- ordered Mg₀.₁₂₅Cd₀.₃₇₅Zn₀.₅Se in P3m1: GGA-PBE m_e* 0.09 m_0
- yttrium indium aluminum nitride YInAlN₃ in P3m1, neutral Al self-interstitial (Alᵢ), 24-atom supercell, elemental reference states: r²SCAN (remark: doubtful: it includes the strain energy of another functional's geometry) formation energy 4.75 eV
- ordered Cd₀.₅Hg₀.₅S₀.₇₅Se₀.₂₅ in P3m1: GGA-PBE unit cell dimension a 4.264 Å, length of lattice vector c 13.91 Å, density ρ 6.072 g/cc, nearest-neighbor distance averaged over all atoms 2.593 Å, minimum interatomic distance 2.569 Å
- intermetallic ZrLi in P4/nmm, (100) slab, 6.0 Å thick: GGA-PBE (remark: doubtful: it includes the strain energy of another functional's geometry) surface energy σ 1.13 J m-2
- intermetallic CoNiCu in Imm2, (010) slab, 5.4 Å thick: EAM (force field) surface energy σ 1.82 J m-2
- MgHgS2 in P-4m2: r²SCAN computed maximum bandgap in the neighbourhood of the Fermi energy 1.518 eV, computed HOMO-LUMO gap 1.518 eV
- gallium phosphide GaP: GGA-PBEsol ε_s 12.7 [measured: static permittivity = 11.1 (cubic)]
- intermetallic AlNi in P4/mmm: GGA-PBE N(E) within ~0.4 eV of E_F 0.437 states/eV per atom, Drude plasma energy ħω_p averaged over directions 7.194 eV, in-plane Drude plasma frequency 7.247 eV, ħω_p,c 7.087 eV, direction-averaged ρλ 7.277 10⁻¹⁶ Ω m², basal-plane ρλ 7.259 10⁻¹⁶ Ω m²
- ordered InSe₀.₇₅S₀.₂₅ in Cm, two-dimensional structure, N = 2 layers: PBE+D3(BJ) (remark: doubtful) VBM depth below vacuum 5.66 eV
- intermetallic TiMoAl₆ in C2/m, neutral interstitial O atom (Oᵢ), 24-atom supercell: r²SCAN N(E) within ~0.4 eV of E_F 0.302 states/eV per atom
- ordered Sc₀.₅Ga₀.₅N in P3m1: GGA-PBEsol unit cell dimension a 3.359 Å, length of lattice vector c 5.221 Å, density ρ 4.646 g/cc, nearest-neighbor distance averaged over all atoms 1.984 Å, minimum interatomic distance 1.945 Å
- TiPtNiAl3 in Amm2, (010) surface, 5.8 Å film: SevenNet-l3i5 (machine-learned potential) surface energy σ 1.33 J m-2
- Ga₃PAs₂ in P3m1, (112̄0) slab, 5.9 Å thick: LDA surface energy σ 0.91 J m-2
- wurtzite InP in P63mc, (10-10) surface, 14.6 Å film: GGA-PBE VBM depth below vacuum 5.15 eV [measured: InP (F-43m): ionisation energy = 5.7 eV (photoemission threshold)]
- HfWCN in P3m1: revPBE N(E) within ~0.4 eV of E_F 0.371 states/eV per atom
- PbSnSSe in R3m, (11-20) surface, 6.3 Å film: GGA-PBEsol EA 3.99 eV
- In3Ga2P3As2 in R3m: r²SCAN computed band gap E_g 0.49 eV
- B2 NiMn: GGA-PBE N(E) within ~0.4 eV of E_F 0.744 states/eV per atom, DOS spin polarization near E_F -44.11 %, maximum spin magnetic moment on a single atom 3.356 μB
- intermetallic KNaGa₃ in I4/mmm: PET-MAD-S 1.6 (machine-learned potential) bulk elastic modulus 31 GPa
- 2H-SiC in P6₃mc: PET-OMAD-S (machine-learned potential) volume 10.4 A^3/atom [measured: volume = 10.34 Å³/atom (diffraction)]
- ordered CdS₀.₅Se₀.₅ in P3m1, (112̄0) slab, 8.4 Å thick: HSE06@PBE EA 4.00 eV
- TiNbC2 in P4/mmm, (110) surface, 4.4 Å film: WC electron work function 3.54 eV
- ZrSe in P63/mmc, Pb substituting for Zr, 1 in 18: GGA-PBE unit cell dimension a 3.557 Å, length of lattice vector c 7.504 Å, mean distance between the dopant and its 6 nearest neighbours 2.962 Å, lattice volume change on a per-atom basis 2.506 %
- Sc₃InAlGaN₆ in Cm: GGA-PBEsol polycrystalline shear wave velocity 4.786 km/s, Debye characteristic temperature from elastic data 718.8 K